[r²SCAN] Si8CGe7 (C2, no. 5), ε_biax = +1.5% in the (001) plane: volume = 20.0 Å³ per atom
[PET-OMAD-S (machine-learned potential)] α-titanium (P63/mmc, no. 194), +2.25% uniaxial strain parallel to [0001]: volume = 16.9 Å³ per atom; vs expt.: unstrained Ti (P63/mmc): volume = 17.66 Å³/atom (diffraction)
[MACE-MPA-0 (machine-learned potential)] ordered Na0.5Li0.5Ni2O3 (P-3m1, no. 164): volume = 9.6 Å³ per atom
[r²SCAN+rVV10] TiNbAl2 (Fm-3m, no. 225): volume = 16.3 Å³ per atom
[PET-OMat-S (machine-learned potential)] Fe5B2P (I4/mcm, no. 140), ε_biax = +3% in the (001) plane: volume = 9.8 Å³ per atom; vs expt.: unstrained Fe5B2P (I4/mcm): volume = 9.70 Å³/atom (diffraction)
[PET-OMat-S (machine-learned potential)] half-Heusler lanthanum platinum bismuthide (F-43m, no. 216): volume = 28.2 Å³ per atom
[r²SCAN] SnSi5C6 (P3m1), at 3 GPa: volume = 11.1 Å³ per atom
[PET-OMat-S+D3(BJ) (machine-learned potential)] ordered In0.25Ga0.625Al0.125N (Cm, no. 8), ε_biax = +4.5% in the (100) plane: volume = 13.1 Å³ per atom
[PBEsol] ordered Sn0.5Si0.5O2 (F-43m, no. 216): volume = 22.4 Å³ per atom
[PBEsol] InSbS4 (Cmmm): volume = 23.4 Å³ per atom
[r²SCAN] tin(IV) oxide (SnO2) (P3121, no. 152): volume = 16.6 Å³ per atom; vs expt.: SnO2 (P42/mnm): volume = 11.92 Å³/atom (diffraction)
[LAK] LaPd3B (Pm-3m, no. 221), under 8 GPa pressure: volume = 16.9 Å³ per atom; vs expt.: LaPd3B (Pm-3m) at ambient pressure: volume = 15.13 Å³/atom (diffraction)
[SevenNet-l3i5 (machine-learned potential)] NbMo7N8 (P3m1, no. 156), -3% uniaxial strain parallel to [0001]: volume = 10.4 Å³ per atom
[MACE-MPA-0 (machine-learned potential)] Pb3Ge2Si (P3m1, no. 156): volume = 31.3 Å³ per atom
[PBE] LiNiO6Cl (P312, no. 149): volume = 10.0 Å³ per atom
[PBE] Pu2C3-type dilanthanum tricarbide: volume = 17.2 Å³ per atom; vs expt.: volume = 17.14 Å³/atom (diffraction)
[PET-OMat-S+D3(BJ) (machine-learned potential)] ordered Ga0.5Al0.5As0.5Sb0.5 (R3m, no. 160): volume = 26.1 Å³ per atom
[SevenNet-0 (machine-learned potential)] B2 TiPd (Pm-3m): volume = 16.1 Å³ per atom; vs expt.: volume = 16.08 Å³/atom (diffraction)
[r²SCAN] ordered InTe0.5S0.5 (Fmmm, no. 69), -0.8% uniaxial strain parallel to [001]: volume = 30.0 Å³ per atom
[LAK] ordered Sn0.5Ge0.5 (Pmma, no. 51), +1.6% uniaxial strain parallel to [100]: volume = 31.1 Å³ per atom
[PBE] ordered Cd0.5Hg0.5Te (R-3m, no. 166): volume = 29.0 Å³ per atom
[PBE+D3(BJ)] W3SnS6Se2 (Pm), +1% biaxial strain in the (001) plane: volume = 19.7 Å³ per atom
[revPBE+D3(BJ)] ordered In0.5Al0.5P (P-4m2, no. 115), -0.5% uniaxial strain parallel to [001]: volume = 22.3 Å³ per atom
[SevenNet-l3i5 (machine-learned potential)] Ga2PSb (P3m1): volume = 24.8 Å³ per atom